First-principles data

- PdCu8 (#139), +1.2% uniaxial strain parallel to [001]: r²SCAN volume per atom 11.9 Å³ per atom
- B3AlSb3As (#25): PBEsol volume per atom 19.2 Å³ per atom
- MoAgCl6 (#148), +1% uniaxial strain parallel to [1-100]: PBEsol volume per atom 22.7 Å³ per atom
- D019 WCo3 (P63/mmc), +1.2% biaxial strain in the (0001) plane: HSE06 (remark: doubtful) volume per atom 11.8 Å³ per atom; vs measured: unstrained WCo3 (P63/mmc): volume = 11.69 Å³/atom (diffraction)
- HfPd3 (#221): LAK volume per atom 16.7 Å³ per atom; vs measured: HfPd3 (P63/mmc): volume = 15.57 Å³/atom (diffraction)
- ordered Si0.5Ge0.5 (#115), under biaxial strain of +1% in the (100) plane: GFN1-xTB (tight binding) volume per atom 23.4 Å³ per atom
- ZrTiSi (#139): WC volume per atom 17.2 Å³ per atom
- tetradymite-type Sb2SeTe2: SCAN+rVV10 volume per atom 30.7 Å³ per atom; vs measured: volume = 30.32 Å³/atom (302 K, diffraction)
- CoPt2Ni5 (I4/mmm), +0.75% uniaxial strain along [001]: PET-OMat-S (machine-learned potential) volume per atom 12.2 Å³ per atom
- ordered In0.5Ga0.5B2As3 (#8): HSE06 volume per atom 16.9 Å³ per atom
- BaGaSiF (#129): r²SCAN volume per atom 21.7 Å³ per atom
- CdSc2O4 (P-42m): WC volume per atom 16.2 Å³ per atom